{"formula": "Pb8Se5STe2", "sg": "F222", "xc": "PET-OMat-S (machine-learned potential)", "atomic volume [Å^3/atom]": 31}
{"formula": "MnGa2", "sg": "P4/mmm", "xc": "PBEsol+SOC", "DOS near EF (about ±0.4 eV) [states/eV per atom]": 0.548, "maximum spin magnetic moment on a single atom [μB]": 1.686, "maximum magnitude of the site-projected orbital moment [μB]": 0.005}
{"formula": "OsRu8As6", "sg": "R-3", "xc": "HSE06", "DOS near EF (about ±0.4 eV) [states/eV per atom]": 0.435}
{"formula": "Mn5FeCo6", "sg": "Cmmm", "case": "(010) surface, 6.0-Å-thick slab", "xc": "r2SCAN+rVV10", "calculated Eg [eV]": 0.0}
{"formula": "RhNi5Cu6", "sg": "P2/m", "xc": "r2SCAN", "remark": "doubtful", "heat of formation [eV/atom]": 0.1}
{"formula": "TiMoMn4", "sg": "F-43m", "case": "neutral Ti_Mo, 24-atom simulation cell", "xc": "SOGGA", "DOS near EF (about ±0.4 eV) [states/eV per atom]": 1.429}
{"formula": "InAl4Sb5", "sg": "Imm2", "xc": "GW (G0W0 from r2SCAN)", "calculated Eg [eV]": 1.7}
{"formula": "BaCaAu10", "sg": "Pmmm", "case": "neutral V_Au (site 2 of 5), 24-atom simulation cell", "xc": "r2SCAN", "DOS near EF (about ±0.4 eV) [states/eV per atom]": 0.338}
{"formula": "Mg4PdAl", "sg": "I422", "case": "(100) surface, 13.4-Å-thick slab", "xc": "MS-B86bl", "calculated Eg [eV]": 0.0}
{"formula": "KYGeS4", "sg": "P21", "case": "P_S (site 3 of 4), on 1 of 16 sublattice sites", "xc": "HISS", "remark": "doubtful", "calculated largest Eg near the Fermi energy [eV]": 1.850, "experiment": "undoped KYGeS4 (P21): band gap = 3.15 eV"}
{"formula": "MgAg2Cu", "case": "(110) film, thickness of about 11 Å, with substitution of the outermost Ag by Li", "xc": "PBEsol", "remark": "doubtful", "DOS near EF (about ±0.2 eV) [states/eV per atom]": 0.444}
{"formula": "Ti3RhCo2Ir6", "sg": "P2/m", "xc": "mBEEF", "remark": "doubtful: it includes the strain energy of another functional's geometry", "energy relative to the composition-weighted average of Ti3RhCo8 and Ti3RhIr8 in their P2/m forms [meV/atom]": 5.465}
{"formula": "barium cuprate (BaCuO2)", "sg": "P3121", "case": "(10-10) surface, 6.5-Å-thick slab", "xc": "r2SCAN+rVV10", "surface energy [J m-2]": 0.9}
{"formula": "In4Ga3Sb7", "sg": "Imm2", "case": "neutral V_Ga (site 2 of 3), supercell size: 28 atoms, reference: pure elements", "xc": "r2SCAN+D4", "remark": "doubtful: it includes the strain energy of another functional's geometry", "defect formation enthalpy ΔHf [eV]": 2.5}
{"formula": "TaCrGaC", "sg": "P-6m2", "case": "neutral Ga_Cr, supercell size: 32 atoms, reference: pure elements", "xc": "r2SCAN+rVV10", "remark": "doubtful: it includes the strain energy of another functional's geometry", "defect formation enthalpy ΔHf [eV]": 2.0}
{"formula": "A15 Ta3Au", "case": "Mn_Au, on 1 of 8 sublattice sites", "xc": "BEEF-vdW", "DOS near EF (about ±0.4 eV) [states/eV per atom]": 1.033}
{"formula": "perovskite GdVO3", "case": "(001) surface, 5.3-Å-thick slab", "xc": "PBEsol", "remark": "not the ground state", "average nearest-neighbor distance [Å]": 1.979, "extent of the slab's atomic coordinates along the surface normal [Å]": 4.360, "minimum atomic pair distance r_min [Å]": 1.880}
{"formula": "Y5PdAl4", "sg": "P4/mmm", "case": "neutral V_Y (site 1 of 3), 40-atom simulation cell", "xc": "HSE06", "DOS near EF (about ±0.4 eV) [states/eV per atom]": 0.429}
{"formula": "Pt2Au", "sg": "P-3m1", "xc": "rVV10+SOC", "calculated Eg [eV]": 0.0}
{"formula": "NbAu4", "sg": "I4/mmm", "case": "(101) surface, 5.7-Å-thick slab", "xc": "PBEsol", "workfunction [eV]": 4.8}
{"formula": "TaNb2Mo3", "sg": "P4/mmm", "xc": "LDA", "remark": "doubtful: it includes the strain energy of another functional's geometry", "heat of formation [eV/atom]": -0.1}
{"formula": "YWN3", "sg": "Ama2", "case": "(100) surface, 7.5 Å film", "xc": "r2SCAN+SOC", "E_vac − E_VBM [eV]": 4.6}
{"formula": "TaPt2Si3", "sg": "Pmc21", "xc": "HSE06", "remark": "doubtful: it includes the strain energy of another functional's geometry", "heat of formation [eV/atom]": -0.7}
{"formula": "magnesium silicide (Mg2Si)", "sg": "P4/nmm", "case": "(100) surface, 8.3-Å-thick slab", "xc": "r2SCAN+rVV10", "calculated Eg [eV]": 0.0, "experiment": "bulk Mg2Si (antifluorite, Fm-3m): band gap = 0.77 eV (0 K, indirect)"}
{"formula": "Si7C", "sg": "I-42m", "xc": "LDA", "calculated largest Eg near the Fermi energy [eV]": 0.293, "calculated gap between the highest occupied and lowest unoccupied levels [eV]": 0.293}
{"formula": "NaNpCO5", "sg": "Pmn21", "xc": "HISS", "net magnetization [μ_B/atom]": 0.2}
{"formula": "Hf4SnS7Se3", "sg": "P3m1", "case": "Bi substituting for Hf (site 3 of 4), 1 in 12", "xc": "r2SCAN+D3(BJ)", "substitution energy [eV]": 5.3}
{"formula": "Mg2Au", "sg": "Pnma", "case": "neutral Au_Mg (site 1 of 2), gold-rich, 24 atoms/cell", "xc": "HSE06", "remark": "doubtful: it includes the strain energy of another functional's geometry", "defect formation enthalpy ΔHf [eV]": -1.0}
{"formula": "Cd5ZnSe5Te", "sg": "Pmm2", "case": "neutral Cd vacancy (site 3 of 5), 24-atom cell, from the pure elements", "xc": "PBEsol", "defect formation enthalpy ΔHf [eV]": 2.4}
{"formula": "IrIn2", "sg": "Fm-3m", "xc": "r2SCAN", "a [Å]": 6.353, "mass per unit volume [g/cm3]": 10.93, "average nearest-neighbor distance [Å]": 2.751, "minimum atomic pair distance r_min [Å]": 2.751}
{"formula": "ZrMn2P2", "sg": "I4/mmm", "xc": "PBEsol", "DOS near EF (about ±0.2 eV) [states/eV per atom]": 0.819}
{"formula": "cubic mercuric telluride", "sg": "F-43m", "xc": "r2SCAN", "a [Å]": 6.573, "experiment": "a = 6.453 Å (zincblende, 300 K)"}